{"formula": "Co3Ni2Ag", "sg": "P-6m2", "case": "(11-20) face, 7.6 Å thick film", "xc": "HISS", "calculated energy band gap [eV]": 0.00}
{"formula": "ordered In0.25Ga0.5Al0.25Sb", "sg": "I-42m", "case": "neutral interstitial H atom, supercell size: 32 atoms", "xc": "HSE06", "calculated max. energy gap near EF [eV]": 0.490, "calculated electronic gap between occupied and empty levels [eV]": 0.000}
{"formula": "ordered In0.5Ga0.5P0.25Sb0.75", "sg": "P3m1", "case": "neutral P-on-In antisite defect (next to 4 Sb), 32-atom host supercell, chemical potentials taken from the elemental phases", "xc": "r2SCAN", "defect formation energy [eV]": 1.68}
{"formula": "Sn3Ge7Si2", "sg": "C2", "case": "neutral Sn vacancy (next to 2 Ge and 2 Sn), 36-atom cell", "xc": "HSE06", "density of states within about 0.4 eV of the Fermi energy [states/eV per atom]": 0.088}
{"formula": "Ag2GeS3", "sg": "Cc", "case": "(010) face, 6.0 Å thick film", "xc": "rev-vdW-DF2", "remark": "doubtful: it includes the strain energy of another functional's geometry", "specific surface energy [J m-2]": 0.49}
{"formula": "γ-InSe", "sg": "R3m", "case": "sheet, 3 layers", "xc": "r²SCAN+rVV10", "calculated energy band gap [eV]": 1.21, "experiment": "InSe (gamma, layered, R3m): optical gap 1.9 eV (few layers, 2 layers, photoluminescence)"}
{"formula": "TaNb2VN4", "sg": "P-6m2", "case": "neutral V vacancy, 32-atom cell, from the pure elements", "xc": "SevenNet-0 (machine-learned potential)", "defect formation energy [eV]": 2.47}
{"formula": "Sc2Ge3S3Te3", "sg": "R3m", "case": "P substitutional on S (site 3 of 3), 16.7% P doping", "xc": "LDA", "density of states within about 0.4 eV of the Fermi energy [states/eV per atom]": 0.299}
{"formula": "GaSiO3", "sg": "P-31m", "xc": "PBEsol", "harmonic mean of the directional hole effective masses [m₀]": 0.578}
{"formula": "PdSe2", "sg": "Pa-3", "case": "Sb substituting for Pd, 1 in 8", "xc": "r2SCAN", "energy of substitution [eV]": 1.25}
{"formula": "hexagonal CdSe", "xc": "bond-order (force field)", "V/N [Å3/atom]": 27.6, "experiment": "volume 28.05 Å³/atom (diffraction)"}
{"formula": "SrNiTeO6", "sg": "P312", "case": "(11-20) face, 7.5 Å thick film", "xc": "r²SCAN+rVV10", "remark": "doubtful: the cells may be in different spin or electronic states, so their differences needn't come from the stated change", "calculated energy band gap [eV]": 0.42}
{"formula": "Ba7Al4Ge9", "sg": "Fmm2", "case": "neutral Ge vacancy defect (site 3 of 5), 40-atom host supercell, chemical potentials taken from the elemental phases", "xc": "r2SCAN", "defect formation energy [eV]": 1.80}
{"formula": "ordered Pt2ZnSi0.25Ge0.75", "sg": "Cm", "xc": "PBEsol", "V/N [Å3/atom]": 16.0}
{"formula": "KNbO3", "sg": "P4mm", "case": "Co substituting for Nb, 25% Co", "xc": "HSE06", "remark": "doubtful", "calculated max. energy gap near EF [eV]": 0.970, "calculated electronic gap between occupied and empty levels [eV]": 0.970}
{"formula": "ordered Ba0.5Sr0.5AgZn", "sg": "P-3m1", "xc": "r2SCAN", "lattice parameter a [Å]": 4.636, "cell length c [Å]": 8.852, "ρ [g/cm^3]": 5.759, "avg. NN distance rNN [Å]": 2.942, "minimum distance between any two atoms [Å]": 2.677}
{"formula": "Sr3CaIr2Au2In8", "sg": "Cm", "xc": "PET-OMat-S (machine-learned potential)", "bulk modulus B0 [GPa]": 53}
{"formula": "Ba2SrWO6", "sg": "C2/m", "xc": "HSE06", "calculated max. energy gap near EF [eV]": 4.346, "calculated electronic gap between occupied and empty levels [eV]": 4.346}
{"formula": "Ca3GeS4", "sg": "Pmm2", "xc": "HSE06", "calculated max. energy gap near EF [eV]": 1.664, "calculated electronic gap between occupied and empty levels [eV]": 1.664}
{"formula": "HgZn2Te3", "sg": "Cm", "xc": "BEEF-vdW", "calculated max. energy gap near EF [eV]": 0.480, "calculated electronic gap between occupied and empty levels [eV]": 0.480}
{"formula": "ordered Hf0.625Ti0.375C", "sg": "P1", "case": "neutral Ti-on-Hf antisite defect (site 3 of 5), 48-atom host supercell, chemical potentials taken from the elemental phases", "xc": "HSE06", "remark": "doubtful: it includes the strain energy of another functional's geometry", "defect formation energy [eV]": 0.31}
{"formula": "Mg2Ga", "sg": "P6_3/mmc", "case": "(10-11) face, 10.6 Å thick film", "xc": "PBEsol", "specific surface energy [J m-2]": 0.68}
{"formula": "SrTl3", "sg": "Pm-3m", "case": "(111) surface, 11.3 Å film", "xc": "r²SCAN+SOC", "specific surface energy [J m-2]": 0.43}
{"formula": "Ge9Si5", "sg": "Imm2", "case": "P substituting for Ge (site 1 of 9), 1 in 18", "xc": "SevenNet-l3i5 (machine-learned potential)", "energy of substitution [eV]": 0.18}
{"formula": "LaCoN3", "sg": "C2/m", "case": "(010) surface, 8.0 Å film", "xc": "HISS", "valence band maximum below the vacuum level [eV]": 3.44}
{"formula": "InAl2AsSb2", "sg": "Imm2", "case": "(010) face, 6.5 Å thick film", "xc": "HISS", "calculated Eg^dir [eV]": 1.153}
{"formula": "LaPtGeSi", "sg": "P2_1/m", "case": "(010) face, 13.0 Å thick film", "xc": "PBEsol", "density of states within about 0.2 eV of the Fermi energy [states/eV per atom]": 0.451}
{"formula": "ordered Mo0.5W0.5SSe", "sg": "P2/m", "xc": "HSE06+D3", "V/N [Å3/atom]": 19.0}
{"formula": "Y3ZnN", "sg": "Pnma", "case": "Ga substitutional on Zn, site fraction 1/8", "xc": "HSE06", "energy of substitution [eV]": -0.69}
{"formula": "Mn4Pt2CuAg", "sg": "C222", "xc": "SOGGA11", "remark": "not the ground state", "ΔEf [eV atom⁻¹]": -0.08}
{"formula": "TaNb4Se4", "sg": "I4/m", "xc": "PBEsol", "density of states within about 0.4 eV of the Fermi energy [states/eV per atom]": 0.525, "E_mix (ref. Nb5Se4 and Ta5Se4, both I4/m) [meV/atom]": -19.55}
{"formula": "HgSnBi2", "sg": "Fm-3m", "case": "(110) face, 10.8 Å thick film", "xc": "r2SCAN", "remark": "doubtful", "work function φ [eV]": 4.11}